Computed values

monoclinic Ni₃PdGeSi(010) slab (space group P2₁/m, monoclinic), thickness t = 5.6 Å by GGA-PBE -> theoretical band gap 0.00 eV
beta-brass (ZnCu) (space group Pm-3m, cubic), (110) face, thickness t = 10.5 Å by revPBE+D3(BJ) -> theoretical band gap 0.00 eV; vs measured: bulk ZnCu (Pm-3m): band gap 0 eV (metallic, no gap)
orthorhombic PdCdO₂(110) slab (space group Pmna, orthorhombic), thickness t = 5.3 Å by GGA-PBE -> theoretical band gap 0.70 eV
rhombohedral ZnMgO₂(11-20) slab (space group R3m, rhombohedral), thickness t = 4.8 Å by r²SCAN -> theoretical band gap 2.46 eV; vs measured: ZnMgO2 (alloy, P63mc): band gap 4.5 eV (film)
tetragonal ZrTiN₂ (space group P4/mmm, tetragonal) by optB86b-vdW -> theoretical band gap 0.00 eV
AuTl2 (space group I4/mcm), (101) surface, 9.1 Å film by GGA-PBE -> theoretical band gap 0.00 eV; vs measured: bulk AuTl2 (CuAl2 type (C16), metastable, I4/mcm): band gap 0 eV (a metal, no gap)
NiTe₂, slab cut parallel to the (10-10) plane, ca. 10 Å thick, outermost tellurium exchanged for phosphorus by GGA-PBEsol -> theoretical band gap 0.00 eV
Zr2SnGeO8 (space group I-42m) by PBE0@PBE -> theoretical band gap 4.95 eV